PdNbGe (space group Pnma) by r2SCAN -> V/N 15.9 Å3/atom
BP (space group P4_2/mnm) by PET-MAD-S 1.6 (machine-learned potential) -> V/N 12.3 Å3/atom [experimental value: BP (F-43m): volume = 11.77 Å³/atom (diffraction)]
RhCoV6 (space group Pm-3) by MS0 -> V/N 12.8 Å3/atom
In3Se (space group R-3m) by HSE06 -> V/N 27.0 Å3/atom
TiZrHf4S2Se10 (space group P1) by rev-vdW-DF2 -> V/N 23.9 Å3/atom
Ga2Ag2MgSr (space group P-3m1) by PET-OMat-S (machine-learned potential) -> V/N 22.5 Å3/atom
PdCo (space group Pmma) by MEAM (force field) -> V/N 12.9 Å3/atom
MgCs2Cl4 (space group I4/mmm) by revPBE0 -> V/N 33.6 Å3/atom [experimental value: MgCs2Cl4 (Pnma): volume = 34.72 Å³/atom (diffraction)]
L12 Cu3Al by SevenNet-l3i5 (machine-learned potential) -> V/N 12.5 Å3/atom
quartz-type GeO2 by PBEsol -> V/N 13.6 Å3/atom [experimental value: volume = 13.53 Å³/atom (diffraction)]
RhPtAg (space group P2/m) by HSE06 -> V/N 15.3 Å3/atom
MoNbTaS5Se (space group P1) by r²SCAN+D3(BJ) -> V/N 19.2 Å3/atom